Simulation summary

Cu3NiYLu5 (P4mm, #99)
functional: r²SCAN
formation enthalpy: -0.22 eV atom⁻¹

IrPS (P213, #198)
functional: r²SCAN
formation enthalpy: -0.87 eV atom⁻¹

PbGe4Se5 (R3m, #160)
functional: r²SCAN+rVV10
formation enthalpy: -0.26 eV atom⁻¹

AlReMo2Si3B2 (Amm2, #38)
functional: r²SCAN
formation enthalpy: -0.34 eV atom⁻¹

Na2Li4S3 (I4/mmm)
functional: vdW-DF3-opt2
formation enthalpy: -1.34 eV atom⁻¹

CrSeCl (Pmmn, #59)
functional: r²SCAN+rVV10
formation enthalpy: -1.16 eV atom⁻¹

CrSc6O12 (R-3, #148)
functional: r²SCAN
formation enthalpy: -3.33 eV atom⁻¹

IBrCl (P21/c, #14)
functional: rev-vdW-DF2
formation enthalpy: -0.14 eV atom⁻¹

Zr4CON2 (I4/mmm, #139)
functional: r²SCAN
formation enthalpy: -1.93 eV atom⁻¹

MoW2Cs6O12 (C2/m, #12)
functional: r²SCAN
formation enthalpy: -2.35 eV atom⁻¹

SnKSb (P63mc, #186)
functional: r²SCAN
formation enthalpy: -0.44 eV atom⁻¹

Zn3LiAsSe2 (Imm2, #44)
functional: HSE06
formation enthalpy: -0.73 eV atom⁻¹

antifluorite K2Se (Fm-3m, #225)
functional: r²SCAN+rVV10
formation enthalpy: -1.29 eV atom⁻¹
measured: formation enthalpy -394 kJ/mol (298 K, thermochemical tables)

AlAuSc (Pnma, #62)
functional: r²SCAN
formation enthalpy: -0.82 eV atom⁻¹

RbNa2PO4 (I-42m)
functional: r²SCAN+rVV10
formation enthalpy: -2.40 eV atom⁻¹

GaSeCl (P3m1)
functional: r²SCAN
formation enthalpy: -1.01 eV atom⁻¹

alpha-GaAsO4
functional: HSE06
formation enthalpy: -1.58 eV atom⁻¹
measured: formation enthalpy -240.6 kcal/mol (298 K)

IrCoTh2Si2 (Cm, #8)
functional: r²SCAN
formation enthalpy: -0.85 eV atom⁻¹

InTlSeS (P63/mmc, #194)
functional: r²SCAN+rVV10
formation enthalpy: -0.67 eV atom⁻¹

cubic inverse perovskite Ca3GeO
functional: r²SCAN
formation enthalpy: -1.75 eV atom⁻¹

CaIn2Sn (I4/mmm)
functional: r²SCAN
formation enthalpy: -0.37 eV atom⁻¹

Ba2NHI2 (P21/c, #14)
functional: r²SCAN+rVV10
formation enthalpy: -1.50 eV atom⁻¹

GeOsS (P21/c, #14)
functional: r²SCAN
formation enthalpy: -0.23 eV atom⁻¹

PbScRb (P4/nmm, #129)
functional: r²SCAN
formation enthalpy: -0.40 eV atom⁻¹